[LDA] Ni4TiSiO8 [No. 216]: highest spin moment of any atom = 1.498 Bohr magnetons
[r2SCAN] rock-salt InP: electronic density of states near the Fermi level (within about 0.2 eV) = 0.493 states/eV per atom, average Fermi velocity = 7.116 10⁵ m/s
[LDA] VTiCN [P4/mmm]: E_f = -1.27 eV/atom
[PBE] TaNbSe3 [No. 11], under uniaxial strain of -3% in the [010] direction: computed electronic band gap = 0.00 eV
[SCAN] ordered Ca0.5Sr0.5HfO3 [No. 38]: computed minimum direct band gap = 4.792 eV
[PBE] RuCoNiGe6 [P3m1]: electronic density of states near the Fermi level (within about 0.2 eV) = 0.496 states/eV per atom
[SevenNet-l3i5 (machine-learned potential)] PbMgSSe [No. 123]: E_f = -0.77 eV/atom
[PBE] W3MoSe7Te [Cm]: harmonic mean of the directional hole effective masses = 0.956 m_e
[SevenNet-l3i5 (machine-learned potential)] PtSi [No. 225]: E_f = -0.40 eV/atom; vs measured: PtSi (Pnma): formation enthalpy = -120 kJ/mol (298.15 K)
[SCAN] Al2B2N3P [No. 25] (remark: doubtful): harmonic mean of the directional hole effective masses = 0.966 m_e
[revPBE] Chevrel-phase LiMo6Se8 [No. 148]: computed electronic band gap = 0.00 eV; vs measured: band gap = 0 eV (a metal, no gap)
[PBE] Ti2ZnSn [No. 47], P = 6 GPa: volume per atom = 16.7 Å³ per atom
[LDA] Li2BiCl5 [I4/m] (remark: without LO-TO splitting): top zone-centre optical mode = 506 cm⁻¹
[MACE-MPA-0 (machine-learned potential)] HgZn3S2Se2 [Cm]: lowest zone-centre optic mode frequency (negative when imaginary) = 21.06 cm⁻¹
[PBE+U] Mg2CoSi2O7 [No. 113]: highest spin moment of any atom = 2.720 Bohr magnetons
[PET-OMAD-S (machine-learned potential)] ZnSiN2 [No. 156], under uniaxial strain of -0.8% in the [1-100] direction: volume per atom = 10.4 Å³ per atom
[PBEsol] MgCdSc4O8 [F-43m]: harmonic mean of the directional hole effective masses = 1.062 m_e, Hill shear modulus = 64.70 GPa, polycrystalline Young's modulus (Hill) = 170.2 GPa, elastic constant C11 = 213.1 GPa, elastic constant C12 = 123.3 GPa
[rev-vdW-DF2] MnTiO2Br2 [No. 25], +2% isotropic strain within the (001) plane: lattice parameter a = 3.512 Å, b-axis length = 3.862 Å, c-axis length = 8.437 Å, theoretical density = 4.276 g/cm^3, average nearest-neighbour interatomic distance = 2.196 Å, shortest center-to-vertex distance in the O coordination polyhedron = 1.953 Å
[MACE-MPA-0 (machine-learned potential)] Ni7Si4 [No. 187], +0.5% isotropic strain within the (0001) plane: volume per atom = 11.7 Å³ per atom
[LDA] cubic K3Sb [No. 225], P = 4 GPa: volume per atom = 29.1 Å³ per atom; vs measured: K3Sb (Fm-3m) at ambient pressure: volume = 38.29 Å³/atom (diffraction)
[PBEsol] VSe2, sheet, +1% biaxial strain in its plane: electron affinity = 5.47 eV
[PBEsol] full-Heusler Ni2MnSn: net spin moment = 1.01 μB per atom; vs measured: saturation moment per atom = 0.995 μB (L2_1 Heusler)
[r2SCAN0] ordered In0.25Ga0.75Se0.25S0.75 [No. 156], -3% axial strain along [0001] at fixed cross-section: computed minimum direct band gap = 2.838 eV
[rVV10] gamma-GaSe (remark: doubtful: it includes the strain energy of another functional's geometry): ΔE relative to P-6m2 = -0.70 meV atom⁻¹
[PBE0@PBE] MgGeN2 [R3m], -1.6% biaxial strain in the (0001) plane: computed electronic band gap = 2.34 eV; vs measured: MgGeN2 (Pna21): band gap = 4.28 eV (film, optical transmittance)
[PBEsol] Sn2HfSiO8 [No. 160]: volume per atom = 25.7 Å³ per atom
[r2SCAN] ordered Hf0.5Zr0.5N [No. 123], under uniaxial strain of -1% in the [100] direction (remark: without LO-TO splitting): top zone-centre optical mode = 528 cm⁻¹
[PBE+D3(BJ)] WSTe [No. 187] (remark: doubtful: the gap is so narrow that the bands may be crossed or inverted): computed electronic band gap = 0.02 eV
[PET-OMat-S (machine-learned potential)] AgZn5AlSn [No. 160]: volume per atom = 18.2 Å³ per atom
[PET-OMat-S (machine-learned potential)] YMn6Sn4Ge2 [No. 191]: E_f = -0.26 eV/atom
[PET-OMat-S (machine-learned potential)] CsCdCl3 [No. 160], same cell size and shape as CsGeCl3: elastic constant C44 = 8.40 GPa, Poisson's ratio (Hill) = 0.248, longitudinal sound velocity vl (polycrystalline) = 2.813 km s⁻¹, polycrystalline shear wave velocity = 1.629 km s⁻¹, elastic Debye temperature θD = 165.9 K
[MACE-MPA-0 (machine-learned potential)] ordered Hf0.75Ti0.25C [No. 221]: Hill shear modulus = 197.5 GPa, polycrystalline Young's modulus (Hill) = 475.5 GPa, elastic constant C11 = 553.5 GPa, elastic constant C12 = 124.8 GPa, elastic constant C44 = 187.0 GPa, Poisson's ratio (Hill) = 0.204